Simulation summary

PBE+D3(BJ) gives a neutral Te vacancy (V<sub>Te</sub>) (site 1 of 4) in BiSb<sub>3</sub>Se<sub>2</sub>Te<sub>4</sub> (space group P1, no. 1) (30 atoms per supercell) a mean outward shift of the defect site's first shell of neighbours of -0.180 Å and a largest shift of a host atom of 0.339 Å.
PBEsol gives the (110) surface of Mn3Si (space group Fm-3m) (7.9 Å film) (remark: doubtful: the run may have ended in a false, metastable or unconverged electronic or spin state) a density of states within about 0.2 eV of the Fermi level of 1.119 states/eV per atom, a spin polarisation near the Fermi level of 9.96 % and a largest spin moment on one atom of 1.841 μB.
LDA gives a sheet of 3R-MoSSe (space group R3m) (2 layers) a cleavage energy of 0.3 J/m2.
In experiments on CrB4 (Immm), the volume is 7.45 Å³/atom (diffraction). r2SCAN+rVV10 predicts that CrB<sub>4</sub> (space group Immm, no. 71) has a volume of 7 Å³/atom.